Simulation summary

Within r2SCAN, tetragonal ScAu₄Zn₃ (P4/mmm) is found to have an atomic volume of 16.6 Å^3/atom.

trigonal In₄Ga₂N₅As (P3m1) was studied in PET-OMat-S (machine-learned potential), where its atomic volume equals 16.3 Å^3/atom.

NaAuBaTe2 (P2/c) was studied in PBEsol, where its atomic volume equals 34.5 Å^3/atom.

Within PET-OMat-S (machine-learned potential), tetragonal MgHgZn₂S₄ (I4̄2m) is found to have an atomic volume of 22.4 Å^3/atom.

ReRh3 (P63/mmc) was studied in PET-OMAD-S (machine-learned potential), where its atomic volume equals 13.6 Å^3/atom.

orthorhombic La₃SbAs₂ (Immm) was studied in r2SCAN, where its atomic volume equals 31.6 Å^3/atom.

Within HSE06, AgBTeSe (I212121) is found to have an atomic volume of 21.5 Å^3/atom.

orthorhombic Cs₂Ag₂TiS₄ (C222) was studied in PBEsol, where its atomic volume equals 26.7 Å^3/atom. Experiment gives Cs2Ag2TiS4 (P42/mcm) a volume of 27.35 Å³/atom (153 K, diffraction).

monoclinic Cu₂Ga₂SeS₃ (C2) was studied in MS-B86bl, where its atomic volume equals 19.7 Å^3/atom.

tetragonal AlAs (P4₂/mnm) (uniaxial [110] strain of -2.4%) was studied in LDA, where its atomic volume equals 23.3 Å^3/atom. As measured, unstrained AlAs (F-43m) has a volume of 22.67 Å³/atom (diffraction).

Within SCAN, orthorhombic Y₂AgSi (Amm2) is found to have an atomic volume of 23.5 Å^3/atom.

hexagonal KIF₂ (P6₃/mmc) (under biaxial strain of +3% in the (101̄0) plane) was studied in HSEsol, where its atomic volume equals 26.2 Å^3/atom.

Within SevenNet-0 (machine-learned potential), L12 HfPt3 (Pm-3m) (-1.5% biaxial strain in the (001) plane) is found to have an atomic volume of 16.3 Å^3/atom. Experimentally, unstrained HfPt3 (P63/mmc) has a volume of 15.83 Å³/atom (diffraction).

Within PET-OMAD-S (machine-learned potential), orthorhombic HfGa₂ (Cmcm) is found to have an atomic volume of 17.4 Å^3/atom. When HfGa2 (I41/amd) is measured, the volume is 17.36 Å³/atom (diffraction).

hexagonal CdS was studied in PBEsol, where its atomic volume equals 24.6 Å^3/atom. When it is measured, the volume is 25.12 Å³/atom (diffraction).

Within r2SCAN-L, cubic Au₇Sn (Fm3̄m) is found to have an atomic volume of 18.7 Å^3/atom.

Within PBEsol, hexagonal La₂PtZnSi₂ (P6̄m2) is found to have an atomic volume of 21.8 Å^3/atom.

hexagonal CrRh₂ (P6₃/mmc) (under biaxial strain of +1% in the (112̄0) plane) was studied in SevenNet-l3i5 (machine-learned potential), where its atomic volume equals 13.6 Å^3/atom.

Within SCAN, rhombohedral BaMgTe₂ (R3m) is found to have an atomic volume of 34.0 Å^3/atom.

cubic NiAlAs (F4̄3m) was studied in LDA, where its atomic volume equals 14.3 Å^3/atom.

Within PBEsol, cubic Cu₃As (Pm3̄m) is found to have an atomic volume of 22.9 Å^3/atom. Experimentally, Cu3As (P-3c1) has a volume of 13.48 Å³/atom (diffraction).

KBC (P63/mmc) was studied in SevenNet-0 (machine-learned potential) (remark: doubtful: it relaxed to a cell whose proportions differ from the given one's by over 8%), where its atomic volume equals 12.9 Å^3/atom.

Within r2SCAN+SOC, trigonal Pd₃PtAg₂S₆ (P3̄m1) (8 GPa) is found to have an atomic volume of 16.9 Å^3/atom.

hexagonal Ta₂NbB₆ (P6/mmm) was studied in SevenNet-0 (machine-learned potential), where its atomic volume equals 9.3 Å^3/atom.

orthorhombic B₂NP (Pmn2₁) (6 GPa) was studied in PBEsol, where its atomic volume equals 8.3 Å^3/atom.

monoclinic Ag₄Au₂TaNbSe₃S₅ (Pm) was studied in r2SCAN, where its atomic volume equals 27.9 Å^3/atom.

Within r2SCAN-L, tetragonal CaZr₂Ru₂ (I4/mmm) is found to have an atomic volume of 22.3 Å^3/atom.

Hg2Be3S2Te3 (Imm2) was studied in r2SCAN, where its atomic volume equals 23.6 Å^3/atom.

rhombohedral Hf₃N (R3̄c) was studied in HSE06, where its atomic volume equals 17.4 Å^3/atom.

Sn3PbS8 (R-3) was studied in r2SCAN, where its atomic volume equals 26.5 Å^3/atom.

rhombohedral BaCaPdCd (R3m) was studied in r2SCAN, where its atomic volume equals 32.3 Å^3/atom.

Within PBEsol, rhombohedral Ge₅C₃ (R3m) is found to have an atomic volume of 14.9 Å^3/atom.